Simulation summary

At the rVV10 level, C22H12N2O2S (#2) (at 1 GPa) shows a lattice constant a of 6.900 Å, a lattice constant b of 10.35 Å, a lattice constant c of 10.48 Å, a density of 1.678 g/cm³, a mean distance to the nearest neighbour of 1.206 Å and a shortest distance from O to its first shell of neighbours of 1.457 Å. In experiments on C22H12N2O2S (P-1), a = 7.175, b = 10.612, c = 10.682 Å (173.1 K, X-ray diffraction, on the paper's own axes). At the DFT (PBEsol) level, MnCo3Fe4 (#47) (remark: doubtful) shows a lowest optical phonon at the zone centre (negative if imaginary) of 168.8 cm⁻¹. According to DFT (PBEsol), antiperovskite SnCr3N has a formation energy of -0.2 eV per atom. At the DFT (PBEsol) level, PbTa7O9 (P4/mmm) (remark: without LO-TO splitting) shows a highest zone-center phonon of 613 cm⁻¹.